DFT results

InZn₈Y₂Na (Pmm2, orthorhombic), -0.8% uniaxial strain along [001] by PBE -> longest distance from Zn to its first shell of neighbours 3.201 Å, mean transverse strain 0.237 %
Pt₂SnS₃Se₃ (P3m1, trigonal), +1.5% uniaxial strain along [11-20], other dimensions held by rev-vdW-DF2 -> energy relative to the unstrained cell 2.211 meV/atom, uniaxial stress, positive in tension 2.317 GPa
PdCoNi6 (R-3m) by PBEsol -> formation energy 0.1 eV per atom
BeHg3Zn2Se6 (Cm) by r²SCAN -> mean distance from the Se site to its first shell of neighbours 2.526 Å
2H-silver indium oxide (P6₃/mmc, hexagonal) by PBEsol -> density 7.213 g/cm³, mean distance to the nearest neighbour 2.090 Å, lattice constant a 3.286 Å, lattice constant c 12.54 Å, mean distance from the In site to its 6 nearest neighbours 2.181 Å
cubic titanium dioxide (Fm3̄m, cubic) by GW (G0W0 from PBE) -> calculated band gap 2.3 eV; vs expt.: TiO2 (anatase, I41/amd): band gap 3.2 eV
MoW₂O₉ (Cmmm, orthorhombic), +1.5% uniaxial strain along [001] by PBEsol -> calculated band gap 0.2 eV
Fe2PtPd3Ni2 (Amm2), +3.6% uniaxial strain along [010] by PBE -> magnetic moment 1.2 μB per atom
zinc sulfide (P6₃mc, hexagonal), at 12 GPa, started as P63mc by PBEsol -> volume 17 Å³ per atom; vs expt.: ZnS (4-layer polytype, P63mc) at ambient pressure: volume 19.81 Å³/atom (diffraction)
Zr₃HfS₈ (P4̄m2, tetragonal) by PBE (remark: without LO-TO splitting) -> highest zone-center phonon 365 cm⁻¹
GaInSc₂O₆ (R3, rhombohedral) by rSCAN -> electron effective mass 0.41 electron masses
SnW₃C (Pm3̄m, cubic) by PBEsol -> density of states within about 0.2 eV of the Fermi level 0.535 states/eV per atom
Hf2Ti2VSi3 (Pm), +0.75% biaxial strain in the (010) plane by PBE -> density of states within about 0.2 eV of the Fermi level 0.677 states/eV per atom, spin polarisation near the Fermi level 2.15 %, largest spin moment on one atom 0.468 μB, energy relative to the unstrained cell 1.119 meV/atom, mean in-plane stress, positive in tension 1.404 GPa
CuW (P4/nmm, tetragonal) by PET-MAD-S 1.6 (machine-learned potential) -> formation energy 0.3 eV per atom
InAlZnO4 (R3m) by LDA -> electron effective mass 0.26 electron masses
AlIn₅As₆ (Immm, orthorhombic) by PBEsol (remark: doubtful: it includes the strain energy of another functional's geometry) -> formation energy 0.1 eV per atom
AlYN₂ (C2/m, monoclinic) by HSEsol -> calculated band gap 2.9 eV
Nb₂AsP (Pc, monoclinic), +0.5% uniaxial strain along [010] by PBE -> volume 17 Å³ per atom
TaZrHfN₃ (P3̄m1, trigonal) by PBE -> formation energy -1.4 eV per atom
hexagonal lanthanum chloride, -0.8% biaxial strain in the (0001) plane by CHGNet 0.3.0 (machine-learned potential) -> volume 27 Å³ per atom
diamond-cubic Ge (Fd-3m) by r²SCAN -> shear modulus (Hill average) 54.99 GPa, Young's modulus (Hill average) 131.7 GPa, elastic constant C11 127.3 GPa, elastic constant C12 45.02 GPa, elastic constant C44 66.76 GPa; vs expt.: shear modulus 55.3 GPa, Young's modulus 131.6 GPa (isotropic aggregate from single-crystal elastic constants), C11 128.9 GPa (cubic, single crystal), C12 48.8 GPa (diamond structure, elastic wave velocity), C44 68 GPa (cubic)
orthorhombic barium metaplumbate, -1.5% uniaxial strain along [100], other dimensions held by GLLB-SC (remark: doubtful: the differences between the cells may be largely numerical noise or rounding) -> electron effective mass 0.40 electron masses
cupric oxide (P4₂/mmc, tetragonal), -0.75% biaxial strain in the (001) plane by LDA -> volume 10 Å³ per atom; vs expt.: unstrained CuO (C2/c): volume 10.13 Å³/atom (diffraction)
AlAgLi₂ (Fm3̄m, cubic), on the lattice of Li2AgSn by LDA -> density of states within about 0.2 eV of the Fermi level 0.320 states/eV per atom, mean Fermi velocity 10.16 10⁵ m/s
PbCs₂O₃ (Cmcm, orthorhombic) by PBEsol -> volume 22 Å³ per atom
TiNi2Al (Fm-3m) by r²SCAN -> density of states within about 0.2 eV of the Fermi level 0.812 states/eV per atom, mean Fermi velocity 3.256 10⁵ m/s
TaScLi₂ (Pmm2, orthorhombic), -0.75% uniaxial strain along [100] by PBEsol -> volume 19 Å³ per atom
Cu₂CsBr₃ (Cmcm, orthorhombic), at 2 GPa by PET-OMAD-S (machine-learned potential) -> volume 25 Å³ per atom; vs expt.: Cu2CsBr3 (Cmcm) at ambient pressure: volume 29.52 Å³/atom (diffraction)
InScN₂ (C2/m, monoclinic), +0.5% biaxial strain in the (001) plane by PBEsol -> lattice constant a 10.76 Å, lattice constant b 3.252 Å, lattice constant c 5.555 Å, density 6.506 g/cm³, mean distance to the nearest neighbour 2.258 Å, shortest distance from Sc to its first shell of neighbours 2.238 Å
Cd4Zn3Te7 (Imm2) by PBE -> volume 33 Å³ per atom
Sb₂S₂Te (I4/mmm, tetragonal), at 8 GPa by r²SCAN (remark: doubtful) -> density of states within about 0.2 eV of the Fermi level 0.089 states/eV per atom
Ba2SrTi3O9 (Cmmm) by rigid-ion Morse (force field) -> lowest optical phonon at the zone centre (negative if imaginary) 91.31 cm⁻¹